{"compound": "Cs3In3P2", "space_group": "R-3m", "method": "PET-MAD-S 1.6 (machine-learned potential)", "volume per atom [Å³/atom]": 33.6}
{"compound": "Fe4CoNi15", "space_group": "P4/mmm", "system": "uniaxial strain ∥ [110]: -3%", "method": "SevenNet-l3i5 (machine-learned potential)", "volume per atom [Å³/atom]": 10.9}
{"compound": "molybdenum mononitride (MoN)", "space_group": "P63/mmc", "system": "uniaxial strain ∥ [1-100]: +1.6%", "method": "r2SCAN+SOC", "volume per atom [Å³/atom]": 10.1, "expt.": "unstrained MoN (P63mc): volume = 10.01 Å³/atom (diffraction)"}
{"compound": "InAl4BAs6", "space_group": "Cm", "method": "rMS-RPBEl", "volume per atom [Å³/atom]": 22.7}
{"compound": "Co7Ir", "space_group": "P4/mmm", "method": "HSE12", "remark": "doubtful: the cell isn't fully relaxed", "volume per atom [Å³/atom]": 12.4}
{"compound": "Hf4AlC2Se", "space_group": "P-6m2", "system": "(0001)-plane biaxial strain: +1.5%", "method": "SG4", "volume per atom [Å³/atom]": 16.2}
{"compound": "ordered In0.75Al0.25As0.5Sb0.5", "space_group": "P-4m2", "system": "uniaxial strain ∥ [100]: +1.2%", "method": "r2SCAN", "volume per atom [Å³/atom]": 30.2}
{"compound": "Ag4Zn2TiGeSe8", "space_group": "C2", "method": "PBEsol", "volume per atom [Å³/atom]": 24.2}
{"compound": "ordered Hg0.2Zn0.8S0.2Se0.8", "space_group": "I-4m2", "method": "PBEsol", "volume per atom [Å³/atom]": 22.9}
{"compound": "Nb2TaV2Al", "space_group": "C2/m", "method": "SOGGA", "volume per atom [Å³/atom]": 15.7}
{"compound": "Li2CaAg2As2", "space_group": "R-3m", "system": "uniaxial strain ∥ [0001]: -0.75%", "method": "PET-MAD-S 1.6 (machine-learned potential)", "volume per atom [Å³/atom]": 18.7}
{"compound": "MnAu6Ag2", "space_group": "C2/m", "system": "(100)-plane biaxial strain: +2.4%", "method": "PET-OMat-S (machine-learned potential)", "volume per atom [Å³/atom]": 17.9}
{"compound": "Pt5Pd", "space_group": "P4/mmm", "method": "PBEsol", "volume per atom [Å³/atom]": 14.9}
{"compound": "rutile stannic oxide", "method": "rigid-ion Morse (force field)", "volume per atom [Å³/atom]": 12.0, "expt.": "volume = 11.92 Å³/atom (diffraction)"}
{"compound": "ordered NbW0.5Mo0.5O4", "space_group": "Cmmm", "method": "r2SCAN+D3(BJ)", "volume per atom [Å³/atom]": 11.5}
{"compound": "γ-indium(II) selenide", "space_group": "R3m", "system": "(10-10)-plane biaxial strain: -2.4%", "method": "HSE06+D3", "volume per atom [Å³/atom]": 29.0}
{"compound": "Ta4CoRh", "space_group": "F-43m", "method": "SevenNet-l3i5 (machine-learned potential)", "remark": "not the ground state", "volume per atom [Å³/atom]": 17.5}
{"compound": "Ti3Mo2Cu", "space_group": "P-3m1", "method": "MACE-MPA-0 (machine-learned potential)", "volume per atom [Å³/atom]": 15.3}
{"compound": "carbon diselenide (CSe2)", "space_group": "P42/mnm", "system": "pressurized to 3 GPa", "method": "rev-vdW-DF2", "volume per atom [Å³/atom]": 23.6}
{"compound": "BeSrCaFeO6", "space_group": "F-43m", "method": "PBEsol", "volume per atom [Å³/atom]": 12.2}
{"compound": "CdZnSSe", "space_group": "P63mc", "system": "-2% biaxial strain in the (10-10) plane", "method": "PET-OMAD-S+D3(BJ) (machine-learned potential)", "volume per atom [Å³/atom]": 22.4}
{"compound": "CrPt", "space_group": "P4/mmm", "system": "-1% uniaxial strain along [001]", "method": "mBEEF", "volume per atom [Å³/atom]": 13.7}
{"compound": "M-niobia", "system": "uniaxial strain ∥ [110]: -1%", "method": "CHGNet 0.3.0 (machine-learned potential)", "volume per atom [Å³/atom]": 14.8, "expt.": "unstrained Nb2O5 (I4/mmm): volume = 14.29 Å³/atom (diffraction)"}
{"compound": "palladium diselenide (PdSe2)", "space_group": "Fd-3m", "method": "HSE06+D3(BJ)", "volume per atom [Å³/atom]": 21.6, "expt.": "PdSe2 (Pbca): volume = 21.20 Å³/atom (diffraction)"}